We ran r²SCAN+U+rVV10 on CsBiMnCl6 (P312) and found that its calculated least direct gap is 4.12 eV and its calculated band gap with spin-orbit coupling is 2.99 eV.

When Au<sub>3</sub>RhSc<sub>4</sub> (Pmmm) is calculated with r2SCAN, the resistivity times mean free path along worst axis is 10.9 ×10⁻¹⁶ Ω m².

We ran r2SCAN on Zr4AlC2Sb (P-6m2) and found that its states at Fermi level with spin-orbit coupling is 0.33 per eV per atom.

We ran r²SCAN+U on orthorhombic copper germanate (Pmma) and found that its volume is 12.1 Å³ per atom. Measurements on it find a volume of 11.98 Å³/atom (diffraction).

When MoLa<sub>3</sub>N<sub>5</sub> (I4/mcm) is calculated with r2SCAN, the hole mass (in the ab plane) is 0.68 m_e and the hole mass (along c) is 4.8 m_e.

We ran r2SCAN on Cu<sub>2</sub>Pt<sub>5</sub>Rh (Pbam) and found that its calculated band gap is 0.00 eV.

When Rb3TlNp2Te6 (C2/m) is calculated with r²SCAN+rVV10, the site moments (Tl) is -0.06 μB and the site moments (Np) is 3.53 μB.

When Np<sub>2</sub>TlRb<sub>2</sub>O<sub>7</sub> (P-1) is calculated with r²SCAN+U, the mean Bader basin volume (Rb) is 26.0 Å³, the mean Bader basin volume (Tl) is 25.1 Å³, the mean Bader basin volume (Np) is 14.6 Å³ and the mean Bader basin volume (O) is 15.1 Å³.

When CuPt<sub>2</sub>La (R-3m) is calculated with r2SCAN, the volume is 18.4 Å³ per atom.

When C<sub>20</sub>H<sub>12</sub>FeN<sub>8</sub>Pd (P-1) is calculated with r²SCAN+rVV10, the nearest neighbours (C–H) is 1.08 Å, the nearest neighbours (C–N) is 1.16 Å, the nearest neighbours (C–C) is 1.37 Å, the nearest neighbours (Fe–N) is 1.89 Å and the nearest neighbours (Pd–C) is 1.98 Å.

We ran r²SCAN+rVV10 on AgLa<sub>3</sub>N (Cmcm) and found that its elastic constant (C44) is 9.1 GPa, its elastic constant (C55) is 23.0 GPa and its elastic constant (C66) is 15.0 GPa.

When Ga2SiSe (I-42d) is calculated with r2SCAN, the electron density of states mass is 0.66 m_e, the effective density of conduction states at 300 K is 1.3e+19 per cm³, the distance to the next conduction band is 0.00 eV, the hole mass is 0.48 m_e, the hole density of states mass is 1.8 m_e and the effective density of valence states at 300 K is 5.9e+19 per cm³.

When Y6Mn2Ga (Immm) is calculated with r2SCAN, the electrons per atom (filled shells, Y 4d) is 2.1, the band centre from the Fermi level (filled shells, Y 4d) is -1.24 eV, the electrons per atom (filled shells, Mn 3d) is 5.6, the band centre from the Fermi level (filled shells, Mn 3d) is -2.96 eV, the electrons per atom (filled shells, Ga 4s) is 1.3 and the band centre from the Fermi level (filled shells, Ga 4s) is -6.12 eV.

We ran r²SCAN+U on VTiY<sub>2</sub>O<sub>6</sub> (P2<sub>1</sub>/c) and found that its mean Bader basin volume (Y) is 12.1 Å³, its mean Bader basin volume (Ti) is 6.7 Å³, its mean Bader basin volume (V) is 9.2 Å³ and its mean Bader basin volume (O) is 12.4 Å³.

We ran HSE06 on VMnLiF<sub>6</sub> (P321) and found that its calculated band gap is 3.70 eV.

When KSbBrF3 (P-1) is calculated with r2SCAN, the energy above hull is 0.0 meV/atom, the cohesive energy is 3.59 eV/atom, the density is 3.96 g/cm³ and the formation energy with spin-orbit coupling is -2.353 eV/atom.